| compound | symmetry | case | functional | remark | result | measured |
|---|---|---|---|---|---|---|
| hexagonal diamond Si | P63/mmc, #194 | - | GFN1-xTB (tight binding) | - | calculated widest gap near the Fermi level 0.458 eV; calculated gap between filled and empty levels 0.458 eV | band gap 1.2 eV (4-layer polytype, optical transmission) |
| Ba3LaTe4 | Cmmm | - | hybrid DFT (HSE06) | - | density of states within about 0.4 eV of the Fermi level 0.292 states/eV per atom | - |
| monoclinic YIn5O9 | Cm, #8 | - | hybrid DFT (HSE06) | - | calculated band gap 2.67 eV | - |
| trigonal ordered Ga0.5Al0.5P0.5As0.5 | P3m1, #156 | (11-20) slab, d_slab = 3.9 Å | hybrid DFT (HSE06) | - | mean distance to the nearest neighbour 2.320 Å; distance between the film's outermost nuclei 2.496 Å; shortest distance between two atoms 2.292 Å | - |
| monoclinic Si2GeO6 | C2, #5 | - | DFT (r2SCAN) | - | energy of mixing from SiO2 and GeO2 in the P3221 structure 10.22 meV/atom | - |
| tetragonal CsNaHgTe2 | I-4m2, #119 | - | DFT (LDA) | - | calculated smallest direct gap 0.344 eV | - |
| vacancy-ordered double perovskite Cs2TeBr6 | Fm-3m, #225 | (111) slab, d_slab = 6.3 Å | DFT (LDA) | - | electron affinity 3.95 eV | - |
| orthorhombic In2ZnN | Cmcm, #63 | - | PET-MAD-S 1.6 (machine-learned potential) | - | shear modulus (Hill average) 19.44 GPa; Young's modulus (Hill average) 53.97 GPa; highest zone-centre vibration of the computed cell 398.4 cm⁻¹; Poisson's ratio (Hill average) 0.388; longitudinal speed of sound in a polycrystal 3.740 km/s; transverse speed of sound in a polycrystal 1.597 km/s | - |
| monoclinic TiMnO4 | P21/c, #14 | neutral vacancy on the O sublattice (next to 1 Mn and 2 Ti), supercell size: 36 atoms | DFT-PBEsol | doubtful: the moment doesn't fit the electron count, so bands are partly filled on this k-mesh | net spin moment of the cell 0.676 μB; largest spin moment on one atom 2.895 μB | - |
| monoclinic Ga4Al3N3P4 | Cm, #8 | - | DFT (r2SCAN) | - | lattice constant a 6.140 Å; lattice constant b 3.545 Å; lattice constant c 20.58 Å | - |
| tetragonal PtS | P42/mmc, #131 | Bi substitutional on Pt, 1 out of 16 | MACE-MPA-0 (machine-learned potential) | - | substitution energy 0.82 eV | - |
| orthorhombic CsAgSe4 | P212121, #19 | (001) slab, d_slab = 13.9 Å | SevenNet-l3i5 (machine-learned potential) | - | surface energy 0.06 J/m2 | - |
| hexagonal MgO | P63mc, #186 | (11-20) slab, d_slab = 6.5 Å | DFT (r2SCAN) | - | calculated smallest direct gap 3.626 eV | bulk MgO (rock-salt, Fm-3m): band gap 7.8 eV (approximate) |
| YGa4 | Imma | (100) surface, 6.6 Å film | DFT (r2SCAN) | - | mean distance to the nearest neighbour 2.706 Å; distance between the film's outermost nuclei 4.542 Å; shortest distance between two atoms 2.506 Å | - |
| tetragonal Ti3Mo2Ni | P4/mmm, #123 | Hf substitutional on Mo, 1 out of 8 | DFT-PBEsol | - | substitution energy 0.61 eV | - |
| YLuO3 | R3c | (11-20) surface, 5.7 Å film | SevenNet-0+D3(BJ) (machine-learned potential) | - | surface energy 1.44 J/m2 | - |
| popovite (Cu5As2O10) | - | neutral Cu antisite on the As site, supercell size: 34 atoms | GAM | doubtful: the moment doesn't fit the electron count, so bands are partly filled on this k-mesh | net spin moment of the cell 7.471 μB; largest spin moment on one atom 0.548 μB | - |
| trigonal ordered In0.875Ga0.125Te0.375Se0.625 | P3m1, #156 | neutral Te antisite on the In site (site 2 of 7), relative to the pure elements, supercell of 48 atoms | rVV10 | - | formation energy 1.83 eV | - |
| tetragonal BeAg2SnSe4 | I-4, #82 | (100) slab, d_slab = 5.9 Å | hybrid DFT (HSE06) | - | electron affinity 5.25 eV | - |
| tetragonal Mg5PdAg4 | P4/mmm, #123 | (101) slab, d_slab = 12.7 Å | DFT (r2SCAN) | - | mean distance to the nearest neighbour 2.775 Å; distance between the film's outermost nuclei 11.94 Å; shortest distance between two atoms 2.621 Å | - |
| monoclinic Au3In2Sn | P21/m, #11 | (010) slab, d_slab = 7.7 Å | HSE03 | doubtful: it includes the strain energy of another functional's geometry | surface energy 0.57 J/m2 | - |
| PdSeO3 | - | neutral Pd antisite on the Se site in a sheet, supercell size: 40 atoms | AM05 | doubtful | ionization potential 5.01 eV | - |
| NbWSe2Te2 | Cm | Bi substituting for Se (site 1 of 4), 12.5% Bi | DFT (r2SCAN) | doubtful: the cells may differ in a second way, such as a distortion that only some of them made, so their differences needn't come from the stated change | density of states within about 0.4 eV of the Fermi level 0.453 states/eV per atom | - |
| hexagonal ordered Hf2In0.5Ga0.5N | P-6m2, #187 | (11-20) slab, d_slab = 8.0 Å | MS-B86bl | doubtful | density of states within about 0.2 eV of the Fermi level 0.522 states/eV per atom | - |
| CsSrBr3 | R3c | (11-20) surface, 4.2 Å film | hybrid DFT (HSE06) | - | electron affinity 1.97 eV | - |
| trigonal Ru2RhCo5 | P3m1, #156 | - | HISS | - | density of states within about 0.4 eV of the Fermi level 0.341 states/eV per atom; spin polarisation near the Fermi level -22.62 %; largest spin moment on one atom 2.267 μB | - |
| triclinic Al3Ga3P5As | P1, #1 | - | DFT-PBEsol | - | mean electronic relative permittivity 9.752; long-wavelength refractive index (mean over directions) 3.123 | - |
| cubic ZrPtNi4 | F-43m, #216 | - | TM | - | formation energy -0.50 eV/atom | - |
| trigonal LiYbCu2P2 | P-3m1, #164 | (10-10) slab, d_slab = 6.8 Å | DFT (r2SCAN) | doubtful | density of states within about 0.2 eV of the Fermi level 0.913 states/eV per atom | - |
| tetragonal TaIrCo6 | P4/mmm, #123 | neutral Ta antisite on the Ir site, supercell size: 32 atoms | DFT (r2SCAN) | - | mean outward shift of the defect site's first shell of neighbours 0.030 Å; largest shift of a host atom 0.076 Å | - |
| monoclinic Ba2CuAg3O4 | C2/m, #12 | - | HSE03 | - | calculated band gap 2.78 eV | - |
| orthorhombic Ag4Hg2Ge2PS7 | Imm2, #44 | two solute atoms near each other | OFR2 | - | calculated gap between filled and empty levels 0.000 eV | - |